First-principles data

Q: What does PET-OMat-S (machine-learned potential) give for ordered Ta₀.₅Nb₀.₅MoP₂ (Imm2)?
A: The volume is 15 Å³/atom.

Q: What does DFT (LDA) give for In₂IrLi (Fm3̄m)?
A: The volume is 16 Å³/atom.
As measured, In2IrLi (Fm-3m) has a volume of 16.88 Å³/atom (diffraction).

Q: What does PET-OMat-S (machine-learned potential) give for SnGeSi (Cm)?
A: The volume is 26 Å³/atom.

Task: estimate the GFN1-xTB (tight binding) result for AlB₃N₄ (Pmm2) (at 8 GPa).
Answer: volume 9 Å³/atom

Q: What does DFT-PBEsol give for NiPtSi₂ (Pmn2₁) (+1.2% uniaxial strain along [100])?
A: The volume is 13 Å³/atom.

Q: What does DFT (LDA) give for Mo4As3P (C2) (-0.5% biaxial strain in the (100) plane)?
A: The volume is 15 Å³/atom.

Task: estimate the PET-MAD-S 1.6 (machine-learned potential) result for 27R-silicon carbide (R3m) (+1% biaxial strain in the (0001) plane).
Answer: volume 11 Å³/atom
Experimentally, unstrained SiC (27-layer polytype, R3m) has a volume of 10.34 Å³/atom (diffraction).

Task: estimate the DFT-PBEsol result for InBN₂ (Cm).
Answer: volume 10 Å³/atom

Task: estimate the MS2 result for Ni₂CoRuSi₈ (P2/m).
Answer: volume 13 Å³/atom

Q: What does SevenNet-0 (machine-learned potential) give for ordered LiGa₀.₅Al₀.₅O₂ (Pc)?
A: The volume is 11 Å³/atom.

Task: estimate the optB88-vdW result for hexagonal close-packed silicon.
Answer: volume 16 Å³/atom
Experimentally, Si (Fd-3m) has a volume of 20.02 Å³/atom (300 K, diffraction).

Task: estimate the DFT-PBE result for K₂Ge₂CS (P3m1).
Answer: volume 22 Å³/atom

Q: What does SevenNet-l3i5 (machine-learned potential) give for ordered Cd₀.₅Zn₀.₅S₀.₅Se₀.₅ (Pmm2)?
A: The volume is 25 Å³/atom.

Q: What does DFT-PBE give for Sn₂Au₂CoIn (Immm)?
A: The volume is 20 Å³/atom.

Task: estimate the MACE-MPA-0+D3(BJ) (machine-learned potential) result for ordered Cd₀.₂Hg₀.₈Se (I4̄m2).
Answer: volume 30 Å³/atom

Task: estimate the DFT (r2SCAN) result for ordered ZnS₀.₅Se₀.₅ (P3m1) (-1% biaxial strain in the (0001) plane).
Answer: volume 21 Å³/atom

Task: estimate the optB88-vdW result for LaOH (Fddd) (at 3 GPa).
Answer: volume 17 Å³/atom

Task: estimate the revPBE result for Ge₂Si (P3m1).
Answer: volume 23 Å³/atom

Task: estimate the SevenNet-l3i5 (machine-learned potential) result for Pb2SnO4 (P42/mbc).
Answer: volume 18 Å³/atom

Task: estimate the DFT-PBE result for γ-silver iodide.
Answer: volume 36 Å³/atom
Experiment gives it a volume of 34.31 Å³/atom (diffraction).

Task: estimate the DFT-PBEsol result for 15R-zinc sulfide (started as R3m (form 2)).
Answer: volume 19 Å³/atom
In the lab, ZnS (R3m) shows a volume of 19.85 Å³/atom (15-layer polytype, diffraction).

Q: What does DFT-PBE give for MoHf₂CN₂ (P3m1) (-1% biaxial strain in the (0001) plane)?
A: The volume is 11 Å³/atom.

Task: estimate the rev-vdW-DF2 result for Mo₃ReSe₈ (Imm2).
Answer: volume 21 Å³/atom

Task: estimate the DFT-PBE result for alpha-tellurium dioxide (-1.6% biaxial strain in the (001) plane).
Answer: volume 15 Å³/atom
When unstrained TeO2 (P41212) is measured, the volume is 14.66 Å³/atom (diffraction).